DFT results

Within DFT (PBEsol), rock-salt LaP is found to have a cell parameter a of 5.978 Å. Experiment gives it a = 6.013 Å (NaCl type).
columbite-type Nb$_2$NiO$_6$ was studied in DFT (PBEsol), where its cell parameter a equals 13.927 Å, its b equals 5.644 Å and its cell parameter along the c axis equals 4.993 Å. As measured, Nb2NiO6 (Pbcn) has a = 14.023, b = 5.677, c = 5.018 Å (columbite, orthorhombic, 300 K, Pbcn setting, powder XRD, on the paper's own axes).
C14 Al$_2$Hf [P6$_3$/mmc] was studied in MS2, where its cell parameter a equals 5.210 Å and its cell parameter along the c axis equals 8.636 Å. Experimentally, it has a = 5.244 Å (MgZn2 type (C14)).
FeB-type LaSi [Pnma] was studied in DFT (PBE), where its cell parameter a equals 8.460 Å, its b equals 4.008 Å and its cell parameter along the c axis equals 6.059 Å. Experimentally, LaSi (Pnma) has a = 8.392, b = 3.999, c = 6.062 Å (X-ray diffraction, on the paper's own axes).